First-principles data

crystal & symmetry & system & theory & remark & result & experiment \\
\hline
KNbO3 & Pm-3m & -0.75% biaxial strain in the (110) plane & GGA-PBEsol & - & average volume per atom 13 Å³/atom & unstrained KNbO3 (P4mm): volume = 12.98 Å³/atom (diffraction) \\
CdHgSeTe & R3m & - & GGA-PBEsol & - & ΔHf -0.3 eV atom⁻¹ & - \\
Ti2PtNiSi2 & P21/m & +3.38% shear strain between [100] and [010] & AM05 & doubtful: the average over energy may be far from the value at the Fermi level itself, and can even change the other way & D(E) averaged from about 0.4 eV below to about 0.4 eV above EF 0.511 states/eV per atom & - \\
CdCl2 & R-3m & +1.5% strain along the [1-100] axis, no transverse cell relaxation & PBE+D3(BJ) & without LO-TO splitting & highest Γ-point phonon frequency 221 1/cm & - \\